ordered Mg0.5Zn0.5S0.875Se0.125 (No. 156) / r2SCAN+SOC / calculated band-gap energy: 2.50 eV
aluminum rhodium fluoride AlRhF6 (No. 148), +3% [1-100] uniaxial strain, lateral dimensions fixed / hybrid DFT (HSE06) / calculated lowest direct bandgap: 4.256 eV
yttrium palladium phosphide YPdP (No. 194), +1% equibiaxial strain in (0001) / HISS / calculated band-gap energy: 0.00 eV
ordered Ba0.5Sr0.5WO4 (No. 82) / optPBE-vdW / mh* (harmonic average over directions): 2.888 mₑ / VRH shear modulus G: 28.58 GPa / aggregate Young's modulus Y (VRH): 74.48 GPa / maximum phonon frequency at Γ (simulation cell): 896.6 cm-1 / BaWO4–SrWO4 mixing energy (I41/a endmembers as reference): 8.376 meV atom⁻¹ / Poisson's ratio (Hill): 0.303
CaPdO3 (P6322) / r2SCAN+D3(BJ) / frequency of the lowest Γ-point optical mode (negative values denote imaginary frequencies): 103.5 cm-1 / average ε∞: 5.152 / direction-averaged n(0): 2.270 / double refraction (ne − no): 0.728
BaMgS2 (Cmcm) / SevenNet-l3i5 (machine-learned potential) / frequency of the lowest Γ-point optical mode (negative values denote imaginary frequencies): -44.95 cm-1
ordered Hg0.5Zn0.5Se0.75S0.25 (No. 5) / hybrid DFT (HSE06) / maximum phonon frequency at Γ (simulation cell): 293.0 cm-1 / HgZnS2–HgZnSe2 mixing energy (I-42d endmembers as reference): 3.485 meV atom⁻¹
Mg3Zr2Ru (P4/mmm) / hybrid DFT (HSE06) (remark: doubtful: it includes the strain energy of another functional's geometry) / enthalpy of formation: -0.20 eV per atom
intermetallic Ti2Bi (No. 139), +1% equibiaxial strain in (100) / DFT (PBEsol) (remark: without LO-TO splitting) / highest-frequency Γ mode without LO–TO splitting: 277 cm-1
cesium cobalt oxide CsCoO2 (No. 129) / hybrid DFT (HSE06) (remark: not the ground state) / largest local magnetic moment (spin contribution): 2.929 μ_B; vs lab value: CsCoO2 (Cmce): ordered moment = 2.628 μB (for Co, 300 K, neutron powder diffraction)
intermetallic CoZn (No. 221) / AM05 (remark: doubtful) / largest local magnetic moment (spin contribution): 0.643 μ_B
intermetallic Li3Zn (No. 194) / DFT (r2SCAN) / atomic volume: 16.6 Å^3/atom
SrBaO4 (C2/m) / WC / conduction-band effective mass: 0.56 mₑ
barium copper hafnium selenide Ba2Cu2HfSe5 (No. 12) / DFT (r2SCAN) / mass per unit volume: 6.450 g/cm3 / average nearest-neighbor distance ⟨dNN⟩: 2.597 Å / unit-cell parameter a: 14.13 Å / b-axis length: 4.115 Å / cell length c: 9.590 Å / lattice angle β of the conventional cell: 115.7 degrees
Sr6Ca2N4Se (No. 160), +1.6% equibiaxial strain in (0001) / DFT (PBEsol) / strain-induced change in total energy: 3.030 meV atom⁻¹ / average in-plane stress (σxx + σyy)/2 (tensile > 0): 1.140 GPa
ordered Mo0.4W0.6C (No. 38) / DFT (r2SCAN) / atomic volume: 10.4 Å^3/atom
BiSO3F (P21/m) / GW (G0W0@HSE06) / calculated band-gap energy: 5.63 eV
Ba2NI (No. 166) / GLLB-SC / mh* (harmonic average over directions): 1.855 mₑ
intermetallic Ca2Co3Au (No. 166) / PET-OMat-S (machine-learned potential) / VRH shear modulus G: 38.63 GPa / aggregate Young's modulus Y (VRH): 100.4 GPa / elastic constant C11: 143.0 GPa / elastic constant C12: 71.28 GPa / elastic constant C13: 49.44 GPa / elastic constant C33: 129.2 GPa
AuAg2In (I-4m2) / DFT (PBEsol) (remark: without LO-TO splitting) / highest-frequency Γ mode without LO–TO splitting: 154 cm-1
intermetallic In3Sn (No. 139) / PET-OMat-S (machine-learned potential) / enthalpy of formation: -0.01 eV per atom
InGa4As2Sb3 (R3m), +1.5% uniaxial strain along [0001], other dimensions held / PET-OMat-S (machine-learned potential) / frequency of the lowest Γ-point optical mode (negative values denote imaginary frequencies): 31.94 cm-1
ordered BeZnS0.5Te1.5 (No. 115) / DFT-LDA / calculated lowest direct bandgap: 1.489 eV
intermetallic Zr3Co2In3 (No. 189) / BLYP (remark: doubtful: it includes the strain energy of another functional's geometry) / enthalpy of formation: -0.25 eV per atom
Zn4OS3 (No. 31) / DFT-LDA / calculated band-gap energy: 1.44 eV
platinum dioxide (PtO2) (No. 164), lattice fixed to that of NiO2 / rVV10 (remark: doubtful: it relaxed to a cell whose proportions differ from the given one's by over 8%) / frequency of the lowest Γ-point optical mode (negative values denote imaginary frequencies): 554.6 cm-1
ordered Sr0.25Ca0.75O (No. 215) / rigid-ion Morse (force field) / atomic volume: 19.6 Å^3/atom
scandium indium selenide ScInSe2 (No. 194), +2% equibiaxial strain in (0001) / r2SCAN+rVV10 / calculated lowest direct bandgap: 0.898 eV
Rb2SeBr4 (No. 139) / PET-OMat-S (machine-learned potential) / frequency of the lowest Γ-point optical mode (negative values denote imaginary frequencies): 26.51 cm-1
niobium monoxide (NbO) (No. 221), at p = 5 GPa / DFT (r2SCAN) / calculated band-gap energy: 0.00 eV; vs lab value: NbO (NaCl type, Pm-3m) at ambient pressure: band gap = 0 eV (a metal, no gap)
intermetallic Sc2RuNi (No. 123) / DFT (PBEsol) / atomic volume: 15.6 Å^3/atom
platinum silicide PtSi2 (No. 225) / optB86b-vdW (remark: without LO-TO splitting) / highest-frequency Γ mode without LO–TO splitting: 295 cm-1